Within r²SCAN, orthorhombic ScNi₂Pt₂Au in No. 44 (+0.8% biaxial strain in the (001) plane) is found to have a volume per atom of 15 Å³ per atom.

tetragonal SrCuSb in No. 129 was studied in SevenNet-0 (machine-learned potential), where its volume per atom equals 26 Å³ per atom.

As measured, WN (P-6m2) has a volume of 10.23 Å³/atom (diffraction). hexagonal WN in No. 194 was studied in GGA-PBEsol, where its volume per atom equals 10 Å³ per atom.

When HgBr (I4/mmm) is measured, the volume is 30.00 Å³/atom (diffraction). tetragonal HgBr in No. 139 was studied in MACE-MPA-0+D3(BJ) (machine-learned potential), where its volume per atom equals 32 Å³ per atom.

tetragonal HfNi₂Si₂ in No. 139 (-0.5% uniaxial strain along [110]) was studied in PET-OMAD-S (machine-learned potential), where its volume per atom equals 13 Å³ per atom.

Within SevenNet-l3i5 (machine-learned potential), cubic Ba₂SrScO₆ in No. 225 (at 6 GPa) is found to have a volume per atom of 16 Å³ per atom.

Within r²SCAN, orthorhombic SnGeSeTe in No. 47 (at 2 GPa) is found to have a volume per atom of 26 Å³ per atom.

Experimentally, unstrained VSi2 (P6422) has a volume of 12.82 Å³/atom (diffraction). C40 VSi₂ in No. 180 (+1% uniaxial strain along [0001]) was studied in PET-OMat-S (machine-learned potential), where its volume per atom equals 13 Å³ per atom.

In the lab, SO3 (Pna21) shows a volume of 14.49 Å³/atom (diffraction). Within rev-vdW-DF2, SO3 in P-421c is found to have a volume per atom of 13 Å³ per atom.

Within EAM (force field), AgAl5 in P4/mmm is found to have a volume per atom of 17 Å³ per atom.

Within r²SCAN, trigonal BaFeSbO₆ in No. 149 (spins alternating (0001) planes) is found to have a volume per atom of 15 Å³ per atom.

monoclinic Hf₂CN in No. 12 (at 3 GPa) was studied in r²SCAN, where its volume per atom equals 12 Å³ per atom.